First-principles data

- Ni2InO4 in Fd-3m: r²SCAN average volume per atom 10.9 Å^3/atom
- PtGa in Pnma: r²SCAN average volume per atom 16.8 Å^3/atom
- HfOsAs in P31m: r2SCAN+rVV10 average volume per atom 16.1 Å^3/atom
- RbNbO3 in P4mm: r2SCAN+rVV10 average volume per atom 13.6 Å^3/atom; vs expt.: RbNbO3 (P-1): volume = 17.24 Å³/atom (diffraction)
- KNb3O8 in Cmcm: r2SCAN+rVV10 average volume per atom 14.9 Å^3/atom; vs expt.: volume = 14.91 Å³/atom (diffraction)
- Nd2Mn2O7 in P21: r2SCAN+U average volume per atom 11.7 Å^3/atom
- RbO2 in I4/mmm: r2SCAN+rVV10 average volume per atom 19.3 Å^3/atom; vs expt.: volume = 21.23 Å³/atom (diffraction)
- Sn7Sb2Te2 in R-3m: GGA-PBEsol average volume per atom 30.2 Å^3/atom
- Pd3Cu3Sn2 in P-6m2: r²SCAN average volume per atom 15.2 Å^3/atom
- AgPb3 in P4/mmm: r2SCAN+rVV10 average volume per atom 26.7 Å^3/atom
- Sc3Pt8In19 in P63/mmc: r²SCAN average volume per atom 21.5 Å^3/atom
- Y2Sc2Te3Se2S2 in P2/m: r²SCAN average volume per atom 29.4 Å^3/atom